DFT results

Q: What does r2SCAN give for BaPt₄In₆ (P-6m2)?
A: The barium 5d density of states at the Fermi energy per eV per barium atom is 0.33, the platinum 5d density of states at the Fermi energy per eV per platinum atom is 0.25, the indium 5s density of states at the Fermi energy per eV per indium atom is 0.080 and the indium 5p density of states at the Fermi energy per eV per indium atom is 0.27.

Q: What does r2SCAN give for RuPdGa₂ (P4/mmm)?
A: The shear modulus is 73.1 GPa, the Young's modulus is 195 GPa, the Poisson coefficient is 0.33, the density is 10.4 g cm⁻³, the bulk modulus is 195 GPa and the universal anisotropic index is 0.10.

Q: What does r²SCAN+rVV10 give for Y₂Bi (P4/nmm)?
A: The shear modulus is 36.0 GPa, the Young's modulus is 90.2 GPa, the Poisson coefficient is 0.25, the density is 7.29 g cm⁻³, the bulk modulus is 60.1 GPa and the universal anisotropic index is 0.37.

Task: estimate the r²SCAN+rVV10 result for NiCoSe₂ (P-4m2).
Answer: slope of ln(magnetic moment) vs. ln(volume) 0.71 and bulk modulus 34.2 GPa

Task: estimate the r²SCAN+rVV10 result for Hf₂ZrSe₆ (C2/m).
Answer: cell volume per atom 26.0 Å^3/atom

Task: estimate the HSE06 result for calcium tetrafluoroborate (C2/m).
Answer: calculated energy band gap 10.32 eV

Q: What does r2SCAN give for CeRh2Si (Cmcm)?
A: The electric field gradient (EFG) Vzz at silicon nuclei is -1.69 ×10²¹ V/m² and the asymmetry parameter of the electric field gradient at Si is 0.04.

Task: estimate the HSE06 result for KNaCoO₃ (C2/c).
Answer: calculated direct gap Eg^dir 2.35 eV

Task: estimate the r²SCAN+rVV10 result for chromium antimony triselenide (Pnma).
Answer: electron occupation of the 3d subshell per chromium atom 4.7, centre of gravity of the occupied Cr 3d states with respect to the top of the valence band -2.09 eV, electron occupation of the 5s subshell per antimony atom 1.9, centre of gravity of the occupied Sb 5s states with respect to the top of the valence band -8.75 eV, electron occupation of the 5p subshell per antimony atom 2.5 and electron occupation of the 4p subshell per selenium atom 4.5

Task: estimate the r2SCAN result for V₂CoNiIr₂Al₂ (P-4m2).
Answer: slope of ln(magnetic moment) vs. ln(volume) 0.80 and bulk modulus 224 GPa

Task: estimate the r²SCAN+rVV10 result for Cs₃GaP₂ (P2₁/c).
Answer: formation energy from the elements -0.60 eV per atom

Q: What does r2SCAN give for cubic BTO?
A: The cell volume per atom is 12.7 Å^3/atom.
Measurements on BaTiO3 (Pm-3m) find a volume of 12.86 Å³/atom (diffraction).

Q: What does r²SCAN+rVV10 give for C₈H₁₂F₆N₄O₆S₂Zn (P-1)?
A: The mean Bader atomic volume of zinc is 8.9 Å³, the mean Bader atomic volume of carbon is 7.1 Å³, the mean Bader atomic volume of oxygen is 16.8 Å³, the mean Bader atomic volume of nitrogen is 14.3 Å³, the mean Bader atomic volume of hydrogen is 6.3 Å³ and the mean Bader atomic volume of sulfur is 4.8 Å³.

Q: What does r2SCAN give for PtScF6 (P-1)?
A: The mean Bader atomic volume of platinum is 14.6 Å³, the mean Bader atomic volume of scandium is 8.3 Å³ and the mean Bader atomic volume of fluorine is 14.7 Å³.

Q: What does r2SCAN give for Cd(SH)Cl (Pmn2₁)?
A: The minimum H–S interatomic distance is 1.35 angstrom, the minimum H–Cl interatomic distance is 2.52 angstrom and the minimum Cd–S interatomic distance is 2.64 angstrom.

Q: What does r2SCAN give for NiRhGe (Pnma)?
A: The mean Bader atomic volume of nickel is 10.8 Å³, the mean Bader atomic volume of rhodium is 15.5 Å³ and the mean Bader atomic volume of germanium is 12.1 Å³.

Task: estimate the r2SCAN result for yttrium(III) sulfate (C2/c).
Answer: formation energy relative to the convex hull 0.0 meV/atom, cohesive energy Ec 5.33 eV per atom and density 3.44 g cm⁻³
As measured, Y2(SO4)3 (phase not stated) has a density of 2.61 g/cm³.

Task: estimate the r2SCAN result for Ti₃Nb₂Rh (Cmmm).
Answer: calculated energy band gap 0.00 eV

Task: estimate the r2SCAN result for SrMg₂Ga (Cmcm).
Answer: minimum Mg–Ga interatomic distance 2.85 angstrom and minimum Sr–Ga interatomic distance 3.29 angstrom

Q: What does r2SCAN give for Ta₂Ga₃ (C2/m)?
A: The absorption cross section per unit volume of a small sphere in water from 400 to 700 nm is 11 μm²/μm³ and the absorption cross section per unit volume of a small sphere in water from 700 to 1350 nm is 4.3 μm²/μm³.

Task: estimate the r²SCAN+rVV10 result for C12H22Er2O23 (P1).
Answer: bulk elastic modulus 40 GPa

Task: estimate the r2SCAN result for Mn₃Fe₄ (I4/mmm).
Answer: density 7.29 g cm⁻³

Q: What does r2SCAN give for ScTiRuRh (P4mm)?
A: The bulk resistivity times mean free path along the axis where the product is largest is 34.5 ×10⁻¹⁶ Ω m².

Task: estimate the r²SCAN+U result for Na₂NiGaO₄ (P2/m).
Answer: magnetic moment per atom 0.12 μB per atom